Computed values

When orthorhombic indium sulfide (In$_{2}$S$_{3}$) in Imm2 (-1% uniaxial strain parallel to [100]) is calculated with PBEsol (remark: without LO-TO splitting), the highest Γ-point phonon frequency is 347 cm-1. Measurements on unstrained In2S3 (tetragonal defect spinel, I41/amd) find a highest zone-centre phonon of 367 cm⁻¹ (Raman scattering).

We ran PET-OMAD-S (machine-learned potential) on tetragonal BaCu$_{2}$AsP in I4mm (remark: without LO-TO splitting) and found that its highest Γ-point phonon frequency is 266 cm-1.

When hexagonal intermetallic Y$_{3}$Au$_{2}$CuAl$_{3}$ in P$\bar{6}$2m is calculated with MACE-MPA-0 (machine-learned potential) (remark: without LO-TO splitting), the highest Γ-point phonon frequency is 237 cm-1.

When Ga2Sb2Te5Se in Cm is calculated with HSE06+D3(BJ) (remark: without LO-TO splitting), the highest Γ-point phonon frequency is 267 cm-1.

We ran MACE-MPA-0 (machine-learned potential) on monoclinic ordered Ga$_{0.6}$Al$_{0.4}$As$_{0.6}$P$_{0.4}$ in Cm (+1.5% [001]/[010] shear strain) (remark: without LO-TO splitting) and found that its highest Γ-point phonon frequency is 410 cm-1.

When trigonal barium lanthanum palladium phosphide (BaLaPd$_{2}$P$_{2}$) in P$\bar{3}$m1 is calculated with PBEsol (remark: without LO-TO splitting), the highest Γ-point phonon frequency is 291 cm-1.

When NaScIn2Cl6 in R3 is calculated with HSE06 (remark: without LO-TO splitting), the highest Γ-point phonon frequency is 285 cm-1.

When rhombohedral magnesium cadmium mercury sulfide (Mg$_{2}$CdHg$_{4}$S$_{7}$) in R3m (+0.5% isotropic strain within the (0001) plane) is calculated with PBEsol (remark: without LO-TO splitting), the highest Γ-point phonon frequency is 368 cm-1.

We ran MACE-MPA-0+D3(BJ) (machine-learned potential) on monoclinic titanium zirconium tin sulfide (TiZrSnS$_{6}$) in Cm (-1.6% isotropic strain within the (001) plane) (remark: without LO-TO splitting) and found that its highest Γ-point phonon frequency is 344 cm-1.

When orthorhombic intermetallic Cu$_{3}$Zn$_{5}$ in Cmmm is calculated with MACE-MPA-0 (machine-learned potential) (remark: without LO-TO splitting), the highest Γ-point phonon frequency is 185 cm-1.

We ran rVV10 on monoclinic seleninyl fluoride (SeOF$_{2}$) in P2$_{1}$/m (at p = 4 GPa) (remark: without LO-TO splitting) and found that its highest Γ-point phonon frequency is 965 cm-1.

When In4SiO8 in C2/m is calculated with HSE06 (remark: without LO-TO splitting), the highest Γ-point phonon frequency is 914 cm-1.

When trigonal lanthanum silver cadmium arsenide (LaAgCdAs$_{2}$) in P3m1 is calculated with PET-OMat-S (machine-learned potential) (remark: without LO-TO splitting), the highest Γ-point phonon frequency is 171 cm-1.

When rhombohedral B$_{7}$NSb$_{6}$ in R3 is calculated with PBEsol (remark: without LO-TO splitting), the highest Γ-point phonon frequency is 773 cm-1.

When tetragonal lithium iron bromide (LiFeBr$_{4}$) in I$\bar{4}$ is calculated with r²SCAN (remark: without LO-TO splitting), the highest Γ-point phonon frequency is 303 cm-1.

When A15 V3Ir in Pm-3n (+3% uniaxial strain along [001]) is calculated with HSE06 (remark: without LO-TO splitting), the highest Γ-point phonon frequency is 320 cm-1.

When tetragonal lanthanum nickel silicide (LaNi$_{2}$Si$_{2}$) in I4/mmm is calculated with PET-OMAD-S (machine-learned potential) (remark: without LO-TO splitting), the highest Γ-point phonon frequency is 334 cm-1.

When hexagonal strontium palladium copper phosphide (Sr$_{2}$PdCuP$_{2}$) in P$\bar{6}$m2 is calculated with r²SCAN (remark: without LO-TO splitting), the highest Γ-point phonon frequency is 305 cm-1.

When trigonal GePb$_{2}$Te$_{3}$ in P$\bar{3}$m1 (at p = 4 GPa) is calculated with CAM-B3LYP (remark: without LO-TO splitting), the highest Γ-point phonon frequency is 157 cm-1.

We ran r²SCAN on trigonal strontium magnesium oxide (SrMgO$_{2}$) in P3$_{1}$21 (remark: without LO-TO splitting) and found that its highest Γ-point phonon frequency is 660 cm-1.

When tetragonal ordered Zr$_{0.5}$Ti$_{2.5}$WZn$_{2}$ in I4/mmm is calculated with PBEsol (remark: without LO-TO splitting), the highest Γ-point phonon frequency is 281 cm-1.

When orthorhombic Cu$_{2}$CdVS$_{2}$Se$_{2}$ in Fmm2 is calculated with r²SCAN (remark: without LO-TO splitting), the highest Γ-point phonon frequency is 396 cm-1.

We ran PET-OMat-S (machine-learned potential) on rhombohedral PbZn$_{4}$SeTe$_{4}$ in R3m (remark: without LO-TO splitting) and found that its highest Γ-point phonon frequency is 192 cm-1.

We ran r²SCAN on trigonal ordered AlP$_{0.5}$Sb$_{0.5}$ in P3m1 (-3% uniaxial strain parallel to [11$\bar{2}$0]) (remark: without LO-TO splitting) and found that its highest Γ-point phonon frequency is 422 cm-1.